{"formula": "CuSn2SbBr8", "sg": "P4mm, tetragonal", "case": "keeping the CuSn2SbCl8 lattice", "xc": "SCAN", "computed band gap [eV]": 0.2}
{"formula": "B2 TiRu", "sg": "Pm-3m", "lab value": "volume 14.42 Å³/atom (diffraction)", "xc": "r²SCAN", "volume [Å³/atom]": 14}
{"formula": "ordered Ge0.5Si2.5N4", "sg": "Pm, monoclinic", "xc": "LAK", "computed smallest direct gap [eV]": 5.021}
{"formula": "Fe2PtPd", "sg": "Pmm2, orthorhombic", "case": "non-spin-polarized", "xc": "GGA-PBE", "remark": "doubtful: it includes the strain energy of another functional's geometry", "energy relative to the ferromagnetic start [meV per Fe atom]": 660.8}
{"formula": "In2GaPAs2", "sg": "P3m1, trigonal", "xc": "PET-OMat-S (machine-learned potential)", "bulk modulus [GPa]": 54}
{"formula": "MgGeN2", "sg": "R-3m, rhombohedral", "case": "uniaxial strain ε = -1.6% along [0001]", "xc": "GGA-PBE", "volume [Å³/atom]": 10}
{"formula": "Y2InN3", "sg": "P-3m1, trigonal", "xc": "GGA-PBEsol", "computed smallest direct gap [eV]": 1.919}
{"formula": "hexagonal-diamond Ge", "lab value": "Ge (Fd-3m): Poisson's ratio 0.207 (isotropic average of measured elastic constants), longitudinal speed of sound 5.5 km/s (single crystal), transverse speed of sound 3.1 km/s (293 K); Ge (diamond structure, Fd-3m): Debye temperature 370 K (approximate value); Ge (diamond, Fd-3m): Vickers hardness 780 kgf/mm²", "xc": "GFN1-xTB (tight binding)", "elastic constant C44 [GPa]": 27.24, "Poisson's ratio (Hill average)": 0.307, "Vickers hardness (empirical estimate) [GPa]": 4.676, "longitudinal speed of sound in a polycrystal [km/s]": 4.736, "transverse speed of sound in a polycrystal [km/s]": 2.500, "elastic Debye temperature [K]": 287.1}
{"formula": "ordered CdS0.25Te0.75", "sg": "Pmm2, orthorhombic", "case": "keeping the Hg4STe3 lattice", "xc": "GGA-PBEsol", "elastic Debye temperature [K]": 173.3}
{"formula": "Ti5Nb2C3N4", "sg": "R3m, rhombohedral", "xc": "r²SCAN", "computed band gap [eV]": 0.0}
{"formula": "W2Se3Te", "case": "sheet, +1.5% uniaxial strain in its plane, at right angles to a shortest lattice vector", "xc": "GGA-PBE", "transverse strain in the plane [%]": -0.259}
{"formula": "6H-BaTiO3", "case": "uniaxial strain ε = +2% along [0001]", "lab value": "unstrained BaTiO3 (P4mm): electron mass 6.5 m_e", "xc": "GGA-PBE", "mean electron mass [m_e]": 0.73}
{"formula": "HfNb3Ge4", "sg": "Pmmn", "xc": "MACE-MPA-0 (machine-learned potential)", "volume [Å³/atom]": 17}
{"formula": "PdS2", "sg": "P-3m1, trigonal", "xc": "SCAN", "remark": "doubtful: it includes the strain energy of another functional's geometry", "energy relative to the Pbca structure [meV/atom]": 103.7}
{"formula": "Mg3SeTe2", "sg": "Imm2, orthorhombic", "xc": "DFT-LDA", "volume [Å³/atom]": 30}
{"formula": "LaLuAl2O6", "sg": "P-3m1", "case": "+0.75% biaxial strain in the (11-20) plane", "xc": "MACE-MPA-0 (machine-learned potential)", "energy relative to the unstrained cell [meV/atom]": 0.813, "mean in-plane stress, positive in tension [GPa]": 1.395}